| Crystal | Symmetry | System | Method | Result | measured |
|---|---|---|---|---|---|
| Li₂ThPt₃ | #191 | - | r²SCAN | calculated bandgap 0.0 eV | - |
| Ni₃SnGe₂ | #191 | - | r²SCAN | shear modulus G 60 GPa; Young's modulus 158 GPa | - |
| pyrochlore cadmium pyrotantalate | - | - | HSE | calculated minimum direct band gap 4.11 eV; ρ 8.27 g/cm^3; energy above the lowest-energy combination of other phases -24 meV per atom | - |
| La3SiN4 | I4/mcm | - | r²SCAN | ρ 6.57 g/cm^3; energy above the lowest-energy combination of other phases 77 meV per atom; energy of cohesion 5.91 eV atom⁻¹; D(EF) 0.15 per eV per atom | - |
| Ti₂₃N₃₀(001) surface | #12 | slab: large | RPBE | ΔE_Cl (RPBE) 0.07 eV | - |
| TlCd₃O(OH)₄F₃ | #4 | - | HSE06+D3 | total magnetic moment per atom 0.0 μB/atom | - |
| Zn₂SeS | #115 | - | HSE | calculated minimum direct band gap 2.81 eV; calculated band-gap energy (incl. SOC) 2.71 eV | - |
| CsRbF₂(011) surface | #62 | - | r²SCAN | ionization energy 5.6 eV | - |
| Ni₂Al₅Ge(011) surface | #11 | spin-restricted | r²SCAN | surface energy γ 1.2 J/m² | - |
| Ca₃As₂S₆ | #2 | - | optB86b-vdW | total magnetic moment per atom 0.0 μB/atom | - |
| Mg₈MoCd₈Sn₁₅As₃₂ | #81 | - | r2SCAN+rVV10 | heat of formation -0.3 eV atom⁻¹ | - |
| AgWO₃ | #221 | neutral V_O | r²SCAN | net moment change per monovacancy (ΔM_vac) 0.00 μ_B | - |
| Ca8Sb4H2IBr | I422 | (101) surface | r²SCAN | surface energy γ 0.1 J/m² | - |
| Sr₄H₂O₃ | #166 | - | r²SCAN | total magnetic moment per atom 0.0 μB/atom | - |
| ScH₂Br | #187 | - | r²SCAN | atomic volume 14 A^3/atom | - |
| WFeIr₂ | #63 | neutral V_Fe, Fe-rich conditions | r²SCAN | E_f 2.4 eV | - |
| Ru₂TeS₃ | #146 | - | r2SCAN+rVV10 | total magnetic moment per atom 0.0 μB/atom | - |
| δ-lithium aluminate | - | - | HSE | atomic volume 8 A^3/atom | LiAlO2 (P41212): volume = 10.52 Å³/atom (diffraction) |
| ZnGeWO₆ | #149 | - | r²SCAN | ρ 7.21 g/cm^3; energy above the lowest-energy combination of other phases 136 meV per atom; energy of cohesion 5.27 eV atom⁻¹ | - |
| YMgAlGeO₆ | #5 | - | r²SCAN | bulk modulus 126 GPa | - |
| HfZr₂WC₄ | #166 | - | r²SCAN | total magnetic moment per atom 0.0 μB/atom | - |
| Na₃LuY₂(P₂S₆)₃ | #4 | - | r2SCAN+rVV10 | heat of formation -1.1 eV atom⁻¹ | - |
| CuAu-I-type platinum manganese | - | - | r²SCAN | bulk modulus 182 GPa | - |
| HfZnSi(001) surface | #62 | - | r²SCAN | surface energy γ 1.6 J/m² | - |
| LiGaMo₄O₈ | #216 | - | r2SCAN+U | bulk modulus 142 GPa | - |
| Sc₇Pd₄₀AlSn₈ | #139 | - | r²SCAN | shear modulus G 55 GPa; Young's modulus 148 GPa | - |
| AcTe₂ | #14 | - | the study of doping limits (r2SCAN+rVV10, against HSE06's band edges) | p-type Fermi-level pinning energy above the valence-band maximum -0.64 eV; n-type Fermi-level limit below EC -0.11 eV | - |
| CsBaH₃ | #62 | - | r²SCAN | total magnetic moment per atom 0.0 μB/atom | - |
| Tl3SrHgTa3O14 | R-3m | - | r2SCAN+rVV10 | shear modulus G 70 GPa; Young's modulus 184 GPa | - |
| lithium nitride | #221 | - | HSE | total magnetic moment per atom 0.0 μB/atom | - |
| TeSeO₄(101) surface | #4 | - | r2SCAN+rVV10 | surface energy γ 0.5 J/m² | - |
| Zr₃Ta₂Ga₃C | #123 | - | r²SCAN | atomic volume 17 A^3/atom | - |